DFT results

Task: estimate the RS-DDH result for ilmenite-type ZnGeO3 (R-3) (-1.5% biaxial strain in the (11-20) plane).
Answer: theoretical band gap 5.27 eV

Task: estimate the HSE06 result for AlBAs2 (P-4m2).
Answer: theoretical band gap 1.39 eV

Task: estimate the DD-r²SCANH result for As1 Bi1 O6 Sr1 (P312).
Answer: theoretical band gap 4.32 eV

Q: What does r2SCAN give for YCoAl2 (Cmcm) (+0.5% uniaxial strain along [100])?
A: The theoretical band gap is 0.00 eV.

Task: estimate the HSE06 result for TaW3Mo4 (Pmmm).
Answer: theoretical band gap 0.00 eV

Task: estimate the GW (G₀W₀@LDA) result for NaCl-type magnesium selenide.
Answer: theoretical band gap 2.75 eV
In experiments on MgSe (zinc blende, F-43m), the band gap is 4.05 eV (300 K).

Task: estimate the DD-RSH-CAM result for BaAlGaB2O7 (R3) (-1.2% uniaxial strain along [11-20]).
Answer: theoretical band gap 8.88 eV

Q: What does HSE06 give for ordered WOI0.5Br1.5 (P1)?
A: The theoretical band gap is 0.00 eV.

Q: What does r²SCAN50 give for Mn2 O1 Se1 (Fdd2)?
A: The theoretical band gap is 5.05 eV.

Q: What does B3LYP give for ordered Mg0.5Zn0.5O (P4/mmm) (+3% uniaxial strain along [110])?
A: The theoretical band gap is 3.66 eV.
In the lab, Mg0.5Zn0.5O (alloy) shows a band gap of 4.5 eV (film, metastable solid solution).

Q: What does LDA give for NiAs-type aluminum arsenide (P63/mmc) (+1.2% biaxial strain in the (0001) plane)?
A: The theoretical band gap is 0.00 eV.
Measurements on unstrained AlAs (F-43m) find a band gap of 2.16 eV.

Q: What does LDA give for monoclinic HfO2 (P21/c)?
A: The theoretical band gap is 4.03 eV.
In the lab, it shows a band gap of 5.7 eV (monoclinic).